{"compound": "monoclinic Cs₂Ti₄Cr₂O₁₃", "space_group": "C2/m, No. 12", "method": "r²SCAN", "maximum spin magnetic moment on a single atom [Bohr magnetons]": 2.120}
{"compound": "YSeH", "space_group": "P-6m2", "system": "+1.2% uniaxial strain along [11-20]", "method": "HSE06@PBE", "calculated direct band gap [eV]": 2.750}
{"compound": "cubic TmYAg₂", "space_group": "Fm3̄m, No. 225", "method": "GGA-PBE", "volume [Å³/atom]": 24.3}
{"compound": "trigonal MgCdPI", "space_group": "P3m1, No. 156", "system": "+1% biaxial strain parallel to (0001)", "method": "PBE+D3(BJ)", "total energy per atom referenced to zero strain [meV per atom]": 1.864, "mean in-plane stress (negative in compression) [GPa]": 0.959}
{"compound": "monoclinic YScTa₂O₈", "space_group": "P2, No. 3", "system": "ε_[100] = -0.75%, uniaxial", "method": "DFT-LDA", "lattice parameter a [Å]": 4.927, "lattice constant b [Å]": 5.537, "c lattice constant [Å]": 5.142, "density ρ [g cm⁻³]": 7.404, "mean nearest-neighbour (NN) spacing [Å]": 1.953, "min. Y–1NN distance [Å]": 2.171}
{"compound": "rhombohedral CdZn₂Ga₂O₆", "space_group": "R3m, No. 160", "method": "MACE-MPA-0+D3(BJ) (machine-learned potential)", "bulk modulus K [GPa]": 146}
{"compound": "tetragonal YAlN₂", "space_group": "P4/mmm, No. 123", "method": "PET-MAD-S 1.6+D3(BJ) (machine-learned potential)", "volume [Å³/atom]": 11.9}
{"compound": "orthorhombic Co₄HfVSi₄", "space_group": "Cmmm, No. 65", "method": "GGA-PBE", "volume [Å³/atom]": 13.0}
{"compound": "coesite (silica)", "system": "+1.5% biaxial strain parallel to (001)", "experiment": "unstrained SiO2 (P42/mnm): optical gap 8.75 eV (single crystal, 290 K, optical absorption threshold)", "method": "GGA-PBEsol", "calculated direct band gap [eV]": 5.569}
{"compound": "monoclinic ordered Ta₀.₇₅Nb₀.₂₅C", "space_group": "C2/m, No. 12", "system": "ε_[010] = +1.6%, uniaxial", "method": "r²SCAN", "calculated band gap Eg [eV]": 0.00}
{"compound": "ZrCl4", "space_group": "P2/c", "system": "-3.6% biaxial strain in the (001) plane", "method": "PBE+D3(BJ)", "total energy per atom referenced to zero strain [meV per atom]": 6.197, "mean in-plane stress (negative in compression) [GPa]": -0.901}
{"compound": "orthorhombic SrMn₄O₉", "space_group": "Pmmn, No. 59", "method": "PBE+U", "total magnetic moment per atom [μB/atom]": 0.86}
{"compound": "spinel iron chromite", "method": "GGA-PBEsol", "electronic density of states near the Fermi level (within about 0.4 eV) [states/eV per atom]": 0.463, "spin polarization ratio near the Fermi energy [%]": 84.48, "maximum spin magnetic moment on a single atom [Bohr magnetons]": 3.014}
{"compound": "rhombohedral Li₄CrNi₃O₈", "space_group": "R3̄m, No. 166", "method": "PBE+U", "lattice parameter a [Å]": 5.840, "c lattice constant [Å]": 14.34}
{"compound": "monoclinic Ba₂LaTaO₆", "space_group": "C2/m, No. 12", "method": "GGA-PBEsol", "volume [Å³/atom]": 16.0}
{"compound": "rhombohedral AlInO₃", "space_group": "R3̄c, No. 167", "method": "GGA-PBE", "formation enthalpy [eV atom⁻¹]": -2.16}